DFT results

We ran CHGNet 0.3.0 (machine-learned potential) on hexagonal molybdenum mononitride in No. 194 (-1.5% biaxial strain in the (11-20) plane) and found that its volume is 10.2 Å³ per atom. In experiments on unstrained MoN (P63mc), the volume is 10.01 Å³/atom (diffraction).
When PdPtAgZn in I4/mmm is calculated with HSE06 (remark: without LO-TO splitting), the highest zone-center phonon frequency is 215 cm⁻¹.
When cubic LaAu$_{4}$Ag in No. 216 is calculated with HSE06 (remark: without LO-TO splitting), the highest zone-center phonon frequency is 201 cm⁻¹.
When PdS2 in Pnnm (+2.4% biaxial strain in the (100) plane) is calculated with HSE06, the density of states within about 0.2 eV of the Fermi level is 0.387 states/eV per atom.
When BaTaP2 in R-3m is calculated with OFR2, the density of states within about 0.2 eV of the Fermi level is 0.560 states/eV per atom and the mean Fermi velocity is 4.208 10⁵ m/s.
When Ca3Cd4In2 in C2/m is calculated with r2SCAN, the calculated band gap is 0.00 eV.
When trigonal Y$_{2}$Pt$_{4}$PbGa in No. 162 is calculated with r2SCAN, the density is 12.90 g/cm³, the mean distance to the nearest neighbour is 2.715 Å, the lattice constant a is 7.812 Å and the lattice constant c is 9.027 Å.
We ran HSE06 on tetragonal Co$_{2}$CuAl in No. 123 (remark: doubtful: it relaxed to a cell whose proportions differ from the given one's by over 8%) and found that its calculated band gap is 0.00 eV.
When orthorhombic Pd$_{5}$Sn in No. 59 is calculated with PET-OMAD-S (machine-learned potential), the shear modulus (Hill average) is 48.80 GPa, the Young's modulus (Hill average) is 134.2 GPa, the Poisson's ratio (Hill average) is 0.375, the longitudinal speed of sound in a polycrystal is 4.548 km/s, the transverse speed of sound in a polycrystal is 2.032 km/s and the elastic Debye temperature is 275.3 K.
We ran SevenNet-l3i5 (machine-learned potential) on monoclinic ordered Sr$_{0.5}$Ca$_{0.5}$Cu$_{2}$O$_{3}$ in No. 11 and found that its volume is 13.9 Å³ per atom.
We ran HISS on YPd5Al4 in P4/mmm (+0.75% uniaxial strain along [100]) and found that its calculated band gap is 0.00 eV.
We ran AM05 on Ag2ZnSiS4 in I-4 (-4.5% biaxial strain in the (001) plane, other dimensions held) and found that its calculated band gap is 2.15 eV. Measurements on unstrained Ag2ZnSiS4 (Pc) find an optical gap of 3.28 eV.